Computed values

Within LAK, NOP [No. 24] (remark: doubtful: it includes the strain energy of another functional's geometry) is found to have an enthalpy of formation of -1.36 eV/atom. In the lab, NOP (alloy, I-42d) shows a formation enthalpy of -371.7 kJ/mol, or -1.284 eV/atom (298 K, high-temperature solution calorimetry in sodium molybdate melt).
CuIn3Sc3Si2 [No. 189] was studied in AM05, where its enthalpy of formation equals -0.46 eV/atom.
Within r2SCAN, ordered Sr0.5Ca0.5Cl2 [No. 65] is found to have an enthalpy of formation of -2.77 eV/atom.
Within PBEsol, Pt3TeO2Se3 [Cm] (remark: doubtful: it includes the strain energy of another functional's geometry) is found to have an enthalpy of formation of -0.33 eV/atom.
Within SCAN+rVV10, BiCa2O6Sb [No. 148] is found to have an enthalpy of formation of -2.28 eV/atom.
AgCl7CsRb [No. 119] was studied in TM, where its enthalpy of formation equals -1.07 eV/atom.
Within PBEsol, BaSrAg2PAs [Imm2] is found to have an enthalpy of formation of -0.78 eV/atom.
BaMg3O4 [No. 221] was studied in r2SCAN, where its enthalpy of formation equals -2.21 eV/atom.
Sb2Si2TaV [No. 99] was studied in vdW-DF3-opt1, where its enthalpy of formation equals -0.30 eV/atom.
InNi2Zr [No. 194] was studied in MACE-MPA-0 (machine-learned potential), where its enthalpy of formation equals -0.42 eV/atom.
Li2O6SiTe [No. 146] was studied in PBEsol, where its enthalpy of formation equals -1.97 eV/atom.
Within PET-MAD-S 1.6 (machine-learned potential), ordered In0.875Al0.125 [No. 225] is found to have an enthalpy of formation of 0.08 eV/atom.
Within PBEsol, CoIr3Sb4Se4 [No. 146] is found to have an enthalpy of formation of -0.44 eV/atom.
Within PET-OMAD-S+D3(BJ) (machine-learned potential), S3ScY [No. 12] is found to have an enthalpy of formation of -2.10 eV/atom.
C3Si5Ge8 [R3m] was studied in LDA (remark: doubtful: it includes the strain energy of another functional's geometry), where its enthalpy of formation equals 0.48 eV/atom.
Within LDA, MgNiP [No. 139] is found to have an enthalpy of formation of -0.62 eV/atom.